Compound	Space group	System	experiment	Functional	Remark	Result
orthorhombic NaLuHf2O6	Pmm2	-	-	PBEsol	doubtful	hole mass (harmonic mean over directions) 1.605 m_e
HfSnSSe3	P3m1	-	-	MACE-MPA-0+D3(BJ) (machine-learned potential)	-	volume 24.6 Å³/atom
tetragonal MgCdZn2O4	P4mm	-	-	PBEsol	-	volume 13.4 Å³/atom
CdZn3Te4	Cm	-	-	PBEsol	-	lattice constant a 16.20 Å; lattice constant b 4.350 Å; lattice constant c 7.549 Å; density 5.771 g/cm³; mean distance to the nearest neighbour 2.651 Å; β of the conventional cell 117.6 °
tetragonal Na2TaNbO6	P4/mmm	-	-	r2SCAN	doubtful: it includes the strain energy of another functional's geometry	energy relative to the P4mm structure 3.14 meV/atom
LuTbMn4	F-43m	-	-	PBEsol	-	volume 14.5 Å³/atom
Zr2InC MAX phase	P63/mmc	+2% biaxial strain in the (0001) plane	-	LDA	doubtful: the average over energy may be far from the value at the Fermi level itself, and can even change the other way	density of states within about 0.2 eV of the Fermi level 0.296 states/eV per atom
cubic CdZnGa4O8	F-43m	-	-	PBEsol	-	volume 11.0 Å³/atom
cubic Sn3N4	I-43d	-	-	PBE	-	energy of formation 0.29 eV/atom
trigonal YAlBN3	P3m1	-	-	r2SCAN	-	theoretical band gap 1.94 eV
orthorhombic LiNiVO4	Cmcm	[010]–[100] shear strain: +5.4%	-	PBE	-	mean distance to the nearest neighbour 1.799 Å; shortest distance from V to its first shell of neighbours 1.698 Å; longest distance from V to its first shell of neighbours 1.787 Å
monoclinic Mg5ZnO6	C2/m	-2% equibiaxial strain in (001)	-	rigid-ion Morse (force field)	-	energy relative to the unstrained cell 8.564 meV/atom; mean in-plane stress, positive in tension -7.477 GPa
Ta2WC3	C2/m	+1% biaxial strain in the (001) plane	-	PET-OMAD-S (machine-learned potential)	-	volume 10.8 Å³/atom
β-Si3N4	P6_3/m	[0001] axis strained uniaxially by +1.5%	unstrained Si3N4 (P63/m): highest zone-centre phonon = 1047 cm⁻¹ (Raman)	non-SCC DFTB (tight binding)	without LO-TO splitting	top optical phonon 1129 cm-1
rhombohedral Li2TiWO6	R3	3 GPa	-	PET-OMat-S (machine-learned potential)	-	volume 10.6 Å³/atom
orthorhombic GeSc2Se2Te2	Imm2	3 GPa	-	r2SCAN	-	theoretical smallest direct gap 0.726 eV